DFT results

formula, space group, system, functional, remark, result, measured
orthorhombic ordered Al0.4Sc0.6N, "Immm, orthorhombic", -, DFT (PBEsol), -, cell length a 3.034 angstrom; unit cell dimension b 4.389 angstrom; unit-cell parameter c 15.16 angstrom; crystallographic density Dx 4.258 g/cc; mean nearest-neighbour distance 2.106 angstrom; Al–neighbour distance averaged over the 6 closest atoms 2.107 angstrom, -
Mo3Se4S2, -, 2D slab, GFN1-xTB (tight binding), doubtful: the cell and its end members may not have kept one structure, mixing enthalpy ΔH_mix with respect to MoSe2 and MoS2 in the same 2D structure -13.15 meV per atom, -
monoclinic Ga6N5P, "Cm, monoclinic", "neutral missing nitrogen atom (site 2 of 5), supercell of 24 atoms", DFT (r2SCAN), -, average displacement of first-nearest-neighbor atoms away from the defect site -0.085 angstrom; max. displacement of host atoms 0.404 angstrom, -
antifluorite Mg2Sn(111) surface, -, 3.9-Å-thick slab, DFT (PBE), doubtful: it includes the strain energy of another functional's geometry, surface energy σ 0.50 J/m^2, -
rhombohedral ordered Sn0.25Ge0.125Si0.625, "R3m, rhombohedral", "aluminum-on-silicon substitution (next to 4 Si), sublattice concentration 1/20", PET-OMat-S (machine-learned potential), -, substitution energy 0.08 eV, -
CoRhAl2, P4/mmm, "(110) surface, 6.2 Å film", DFT (PBE), -, vacuum work function 4.79 eV, -
monoclinic ordered Cd0.5Zn0.25Hg0.25S0.25Se0.75, "Pm, monoclinic", "antimony-on-selenium substitution (next to 1 Cd, 2 Hg and 1 Zn), sublattice concentration 1/12", WC, -, substitution energy 1.80 eV, -
monoclinic ordered Ta1.5Nb0.5O5, "Pm, monoclinic", "neutral niobium self-interstitial, 28-atom simulation cell, with respect to the elemental phases", DFT (PBEsol), doubtful: it includes the strain energy of another functional's geometry, defect formation enthalpy ΔHf 2.33 eV, -
hexagonal CoCu, "P-6m2, hexagonal", -, DFT (PBEsol), -, c11 339.4 GPa; c12 187.3 GPa; c13 109.5 GPa; c33 346.5 GPa; c44 54.67 GPa, -
orthorhombic MgZn2O3, "Immm, orthorhombic", -, DFT (PBE), -, ΔHf -1.85 eV/atom, -
orthorhombic TiGeSi(010) surface, "Imm2, orthorhombic", 5.2-Å-thick slab, DFT (PBE), -, theoretical energy band gap 0.00 eV, -
rhombohedral PdPtTe2, "R3m, rhombohedral", -, DFT (r2SCAN), doubtful: it includes the strain energy of another functional's geometry, ΔHf -0.34 eV/atom, -
Au, Fm-3m, -, DFT (PBE), -, atomic volume 17.9 Å3/atom, "volume = 16.88 Å³/atom (293 K, diffraction)"
monoclinic ordered Ta0.5Nb0.5P(010) surface, "Cm, monoclinic", 5.0-Å-thick slab, DFT (PBE), -, mean nearest-neighbour distance 2.457 angstrom; slab thickness d between the centres of the outermost atoms 3.392 angstrom; minimum atomic pair distance r_min 2.381 angstrom, -
wurtzite ZnSe, P63mc, "(10-10) surface, 13.8 Å film", DFT (LDA), doubtful: it includes the strain energy of another functional's geometry, surface energy σ 0.47 J/m^2, "ZnSe (F-43m): surface energy = 0.6 J/m² ((110) face, fracture energy, fracture experiments)"
rhombohedral MgScAlO4(11-20) surface, "R3m, rhombohedral", 6.5-Å-thick slab, DFT (PBE), -, valence band maximum below the vacuum level 5.82 eV, -
monoclinic ordered In0.5Ga0.5P0.5Sb0.5, "Pm, monoclinic", -, DFT (PBEsol), -, ΔHf -0.14 eV/atom, -
theta-Al2O3(100) surface, -, 5.8-Å-thick slab, DFT (LDA), doubtful: it includes the strain energy of another functional's geometry, surface energy σ 1.16 J/m^2, Al2O3 (phase not stated): mean surface energy = 0.905 J/m² (face)
orthorhombic ordered Zr0.5Ti0.5Si2, "Amm2, orthorhombic", -, r²SCAN+SOC, -, density of states N(E) averaged over approximately EF ± 0.4 eV 0.260 states/eV per atom, -
orthorhombic ordered Ba0.5Sr1.5S3, "Imm2, orthorhombic", -, WC, doubtful: it includes the strain energy of another functional's geometry, ΔHf -1.67 eV/atom, -
cubic Te, "Pm-3m, cubic", -, optB88-vdW, -, Poisson's ratio νH in the Hill approximation 0.384; polycrystalline longitudinal elastic wave velocity vl 3.392 km s⁻¹; polycrystalline shear wave velocity 1.473 km s⁻¹; Debye temperature from elastic constants 153.5 K, "Te (P3121): longitudinal speed of sound = 2610 m/s, Debye temperature = 153 K (low-temperature value); Te (P3221): transverse speed of sound = 1.41 km/s (polycrystal, 98% dense, ultrasonic pulse-echo); Te (hexagonal, P3121): Poisson's ratio = 0.33"
hexagonal MoSeTe, "P-6m2, hexagonal", "neutral tellurium-on-molybdenum antisite (next to 6 Se), supercell of 24 atoms", rev-vdW-DF2, -, average displacement of first-nearest-neighbor atoms away from the defect site 0.151 angstrom; max. displacement of host atoms 0.185 angstrom, -
trigonal ordered GaSe0.75S0.25, "P3m1, trigonal", "iron-on-gallium substitution (site 4 of 4), doped at 1 in 16, biaxially strained by +2% in the (0001) plane", PBE+D3(BJ), -, largest single-site spin moment (m_max) 2.734 μB, -
alpha-Ti, P63/mmc, "Zr substituting for Ti, 1 in 36", DFT (r2SCAN), -, density of states N(E) averaged over approximately EF ± 0.4 eV 1.076 states/eV per atom, -